{"compound": "BiLiSr", "space_group": "Pnma", "method": "HSEsol", "computed band gap [eV]": 1.01}
{"compound": "KSmS2", "space_group": "R-3m", "method": "DFT-PBE", "density [g/cm³]": 3.84, "energy above competing phases [meV/atom]": -174}
{"compound": "Cl5P", "space_group": "P-43m", "method": "rev-vdW-DF2", "volume [Å³/atom]": 29.7}
{"compound": "Be2Al2O5", "space_group": "C2/m", "method": "DFT-PBE", "density [g/cm³]": 3.46, "cohesive energy [eV/atom]": 6.16}
{"compound": "Be2N3P", "space_group": "Cc", "method": "DFT-r2SCAN", "energy of formation [eV/atom]": -1.17}
{"compound": "příbramite (CuSbSe2)", "space_group": "Pnma", "method": "HSEsol", "energy of formation [eV/atom]": -0.29, "experimental value": "formation enthalpy -98.49 kJ/mol (powder, 298 K, EMF)"}
{"compound": "CaCr2NaO6", "space_group": "Pc", "method": "r²SCAN+U", "volume [Å³/atom]": 11.3}
{"compound": "Cr3O4Ti", "space_group": "Cmmm", "method": "r²SCAN+U", "remark": "the magnetic order is undecided", "net moment [μB/atom]": 0.25}
{"compound": "ErPd2Si", "space_group": "Pnma", "method": "DFT-r2SCAN", "remark": "4f moments left out", "net moment [μB/atom]": 0.00, "experimental value": "saturation moment per atom 1.66 μB (Fe3C type)"}
{"compound": "EuIF", "space_group": "Pnma", "method": "r²SCAN+rVV10", "density [g/cm³]": 6.23, "energy above competing phases [meV/atom]": 50, "cohesive energy [eV/atom]": 4.60}
{"compound": "Ba3O5Ti", "space_group": "I4/mcm", "method": "DFT-PBE", "density [g/cm³]": 5.52, "energy above competing phases [meV/atom]": 7, "cohesive energy [eV/atom]": 5.86}
{"compound": "CrFeGeRh", "space_group": "F-43m", "method": "DFT-r2SCAN", "computed band gap [eV]": 0.00}
{"compound": "BiISe", "space_group": "Pnma", "method": "rev-vdW-DF2", "energy of formation [eV/atom]": -0.42, "experimental value": "formation enthalpy -103 kJ/mol (at 298 K, by electromotive force measurements)"}
{"compound": "normal spinel Mg2O4Ti", "system": "gap: G0W0", "method": "the Bethe-Salpeter equation (on r²SCAN's bands)", "binding energy of the lowest singlet exciton by the Bethe-Salpeter equation [eV]": 1.934, "height of the first bright exciton above the lowest singlet [meV]": 128, "separation of the lowest singlet from the first that isn't dark [meV]": 128, "total oscillator strength of the first bright exciton [per nm³]": 1.31, "best-polarised oscillator strength of the first bright exciton [per nm³]": 1.3, "height of the lowest singlet exciton above the lowest triplet [meV]": 255.6}
{"compound": "MgTm3", "space_group": "Fm-3m", "method": "DFT-PBE", "bulk modulus [GPa]": 41}
{"compound": "LiBaPO4", "space_group": "I-4", "method": "DFT-r2SCAN", "bulk modulus [GPa]": 69}
{"compound": "K5Se3", "space_group": "I4/m", "method": "DD-r²SCANH with spin-orbit coupling", "computed band gap [eV]": 2.59}
{"compound": "Li3Y3Al8", "space_group": "Immm", "method": "DFT-PBE", "volume [Å³/atom]": 19.6}
{"compound": "Al2S4Zn", "space_group": "I-42m", "method": "DFT-r2SCAN", "energy of formation [eV/atom]": -1.19}
{"compound": "Ca4MnO5", "space_group": "C2/m", "system": "kelvin: 600", "method": "PBEsol+DMFT on the frontier bands at 600 K, paramagnetic", "paramagnet's gap by DMFT on the frontier bands [eV]": 4.2, "paramagnet's lasting local moment along one axis by DMFT on the frontier bands [μB]": 5, "instantaneous local moment along one axis by DMFT on the frontier bands [μB]": 5}
{"compound": "Mg2Ir5SiB2", "space_group": "P4/mbm", "method": "DFT-PBE", "net moment [μB/atom]": 0.00}
{"compound": "HgHfCl6", "space_group": "R-3", "method": "DD-RSH-CAM with spin-orbit coupling", "computed excess of the least direct gap over the band gap by DD-RSH-CAM [eV]": 0.00}
{"compound": "As2Cs2Mn2O9", "space_group": "R-3m", "method": "r²SCAN+U", "net moment [μB/atom]": 0.00}
{"compound": "BNiV", "space_group": "Cmcm", "method": "DFT-PBE", "computed band gap [eV]": 0.00}
{"compound": "C4CrSc3", "space_group": "Immm", "method": "DFT-r2SCAN", "density [g/cm³]": 4.26}
{"compound": "B20 CoGe", "space_group": "P213", "method": "DFT-r2SCAN", "density [g/cm³]": 9.10, "energy above competing phases [meV/atom]": 85, "cohesive energy [eV/atom]": 4.32, "states at Fermi level [per eV per atom]": 0.23, "experimental value": "CoGe (Ni3Sn4 type, C2/m): density 8.24 g/cm³ (pycnometric)"}
{"compound": "SrOs2P2", "space_group": "I4/mmm", "method": "DFT-r2SCAN", "density [g/cm³]": 9.41, "energy above competing phases [meV/atom]": -73, "cohesive energy [eV/atom]": 5.72, "states at Fermi level [per eV per atom]": 0.35}
{"compound": "CoO5Ti2", "space_group": "Cmcm", "method": "DFT-r2SCAN", "density [g/cm³]": 4.29, "energy above competing phases [meV/atom]": -2, "cohesive energy [eV/atom]": 6.33}
{"compound": "CoCs3O5", "space_group": "Imma", "method": "r²SCAN+U", "net moment [μB/atom]": 0.00}
{"compound": "GeLi4O4", "space_group": "Cmcm", "method": "DFT-r2SCAN", "energy of formation [eV/atom]": -2.15}
{"compound": "Ag4CuSe3Tl", "space_group": "C2/m", "method": "DFT-r2SCAN", "density [g/cm³]": 8.08, "energy above competing phases [meV/atom]": 23, "cohesive energy [eV/atom]": 2.97}
{"compound": "Cu2GaInTe4", "space_group": "I-4", "method": "DFT-r2SCAN", "net moment [μB/atom]": 0.00}